{"formula": "KAlS2", "sg": "C2", "xc": "HSE", "V/N [Å3/atom]": 30.9}
{"formula": "CoCuIn", "sg": "I4mm", "case": "at 12 GPa", "xc": "HSE", "V/N [Å3/atom]": 13.0}
{"formula": "CuInS2", "sg": "Fdd2", "case": "I-42d ordering", "xc": "r²SCAN", "V/N [Å3/atom]": 21.2, "expt.": "CuInS2 (I-42d): volume = 21.04 Å³/atom (diffraction)"}
{"formula": "Hg2Mg2SeTe3", "sg": "P3m1", "xc": "r²SCAN", "V/N [Å3/atom]": 33.2}
{"formula": "Hf4AuGeC2", "sg": "P-6m2", "case": "(0001) biaxial strain, ε = +3%", "xc": "HSE", "V/N [Å3/atom]": 16.8}
{"formula": "TiMn2P2", "sg": "I4/mmm", "xc": "optPBE-vdW", "V/N [Å3/atom]": 12.8}
{"formula": "CdGaAlSe3Te", "sg": "P1", "xc": "DFT-LDA", "V/N [Å3/atom]": 26.2}
{"formula": "3R graphite (C)", "case": "at 4 GPa", "xc": "vdW-DF-cx", "V/N [Å3/atom]": 8.1, "expt.": "C (R-3m) at ambient pressure: volume = 8.74 Å³/atom (diffraction)"}
{"formula": "PtGe2", "sg": "Pnnm", "xc": "HSE", "V/N [Å3/atom]": 17.5, "expt.": "volume = 17.39 Å³/atom (diffraction)"}
{"formula": "C7H8N4Te", "sg": "P21", "case": "(010) biaxial strain, ε = -3%", "xc": "HSE06+D3", "V/N [Å3/atom]": 11.0}
{"formula": "LaAuGa6", "sg": "P4/mmm", "case": "(001) biaxial strain, ε = +1.5%", "xc": "PET-OMAD-S (machine-learned potential)", "V/N [Å3/atom]": 19.7}
{"formula": "Nb2WMo", "sg": "Fm-3m", "xc": "MS1", "V/N [Å3/atom]": 16.6}
{"formula": "Nb3VS10", "sg": "Pm", "xc": "r²SCAN+D3(BJ)", "V/N [Å3/atom]": 22.4}
{"formula": "Li2BaSiO4", "sg": "I-42m", "case": "+1% biaxial strain in the (100) plane", "xc": "r²SCAN", "V/N [Å3/atom]": 12.4, "expt.": "unstrained Li2BaSiO4 (P63cm): volume = 12.55 Å³/atom (298 K, diffraction)"}
{"formula": "CaSc2Pt3", "sg": "P4/mmm", "case": "-1.5% [001] uniaxial strain", "xc": "r²SCAN", "V/N [Å3/atom]": 18.8}
{"formula": "CdZn2Bi2", "sg": "P-3m1", "xc": "WC", "V/N [Å3/atom]": 25.2}